DFT results

Crystal & Space group & System & Theory & Remark & Result & measured \\
\hline
Al4 Pt2 Ru1 & R$\bar{3}$m & - & PBEsol+DMFT & - & largest long-lived d-shell local moment in the paramagnetic state 0.011 μ_B; instantaneous d-shell moment (maximum over sites) 1.369 μ_B; QP mass enhancement 1.052 & - \\
Nb1 Pd6 Sb1 & P4/mmm & - & PBEsol & - & enthalpy of formation -0.40 eV atom⁻¹ & - \\
In3Al2P2As3 & Imm2 & +3% shear strain between [100] and [001] & r2SCAN & without LO-TO splitting & highest optical phonon frequency at Γ 400 cm-1 & - \\
Ag1 In1 S2 & P3m1 & - & r2SCAN & - & volume 21.7 A^3/atom & Ag1 In1 S2 (R-3m): volume 19.76 Å³/atom (diffraction) \\
In2Al2P3As & R3m & - & LAK & doubtful: it includes the strain energy of another functional's geometry & enthalpy of formation -0.54 eV atom⁻¹ & - \\
Hg1 Mg3 S2 Se2 & R3m & - & PBEsol & - & enthalpy of formation -1.00 eV atom⁻¹ & - \\
Ag2Sn & P-1 & - & r2SCAN & - & volume 19.8 A^3/atom & - \\
zinc blende InP & - & applied [001]–[110] shear of +5.4% & GFN1-xTB (tight binding) & - & min. optical phonon freq. at Γ (imag. as negative) 326.5 cm-1 & - \\
Ag3 Ga3 S3 Se1 Te2 & P31m & at the lattice parameters of In$_{3}$Ga$_{3}$S$_{3}$Te$_{2}$Se & rVV10 & - & DOS near E$_{F}$ (about ±0.4 eV) 0.554 states/eV per atom & - \\
BaLaAu2Sn2 & P-3m1 & +1% uniaxial strain along [0001] & PBEsol & - & volume 27.8 A^3/atom & - \\
Br6 I1 Na1 & R$\bar{3}$ & - & r2SCAN-L & - & enthalpy of formation -0.51 eV atom⁻¹ & - \\
NaHS & P21/m & - & r2SCAN & - & enthalpy of formation -0.82 eV atom⁻¹ & NaHS (II, R-3m): formation enthalpy -236.4 kJ/mol \\
MnFeZn4 & P4/mmm & +1.6% uniaxial strain along [100] & HISS & - & DOS near E$_{F}$ (about ±0.2 eV) 0.219 states/eV per atom; spin polarization near the Fermi level -16.05 %; maximum spin magnetic moment on a single atom 4.340 μ_B; energy difference ΔE with respect to the unstrained lattice 1.453 meV/atom; uniaxial stress (tension positive) 1.277 GPa & - \\
Fe1 Pd5 Pt2 & I4/mmm & - & PBEsol & - & volume 14.4 A^3/atom & - \\
F4 Ti1 & Fdd2 & - & r2SCAN & without LO-TO splitting & highest optical phonon frequency at Γ 754 cm-1 & - \\
Al3 Pd2 Sr1 & P6/mmm & - & PET-MAD-S 1.6 (machine-learned potential) & - & enthalpy of formation -0.74 eV atom⁻¹ & - \\
In7 N2 P5 & R3m & - & r2SCAN & - & enthalpy of formation -0.15 eV atom⁻¹ & - \\
Al3 Cu1 Rh2 & Cmmm & - & HSE06 & without LO-TO splitting & highest optical phonon frequency at Γ 347 cm-1 & - \\
As2 Au1 Ge1 & C2/m & under an applied pressure of 5 GPa & AM05 & - & DOS near E$_{F}$ (about ±0.2 eV) 0.332 states/eV per atom; average v$_{F}$ 9.269 10⁵ m/s & - \\
Cu1 Rb1 Te1 & P$\bar{6}$m2 & - & r2SCAN & without LO-TO splitting & highest optical phonon frequency at Γ 175 cm-1 & - \\
hexagonal WSi$_{2}$ & - & (10$\bar{1}$0) biaxial strain, ε = -1% & r2SCAN & doubtful: the gap is so narrow that the bands may be crossed or inverted & theoretical E$_{gap}$ 0.08 eV & WSi2 (hexagonal, P6222): band gap 0.4 eV (film, thermal gap from intrinsic region above 800 K, metastable phase, sheet resistivity vs temperature) \\
Hf1 In1 Pd2 & Fm$\bar{3}$m & - & PET-OMat-S (machine-learned potential) & - & G$_{Hill}$ 35.14 GPa; VRH Young's modulus 97.37 GPa; elastic tensor component C$_{11}$ 158.5 GPa; elastic tensor component C$_{12}$ 132.9 GPa; elastic tensor component C$_{44}$ 67.13 GPa; Hill-averaged Poisson ratio 0.385 & - \\
InGa4Sb5 & R3m & at 4.5 GPa & PBEsol & without LO-TO splitting & highest optical phonon frequency at Γ 239 cm-1 & - \\
As2 Ge1 Zn1 & P$\bar{4}$m2 & - & PBEsol & without LO-TO splitting & highest optical phonon frequency at Γ 276 cm-1 & As2 Ge1 Zn1 (I-42d): highest zone-centre phonon 276 cm⁻¹ (room-temperature micro-Raman) \\